First-principles data

| crystal | symmetry | functional | volume [Å³/atom] | experiment |
|---|---|---|---|---|
| LiNb3O8 | P21/c | r2SCAN meta-GGA | 11 | volume 11.40 Å³/atom (diffraction) |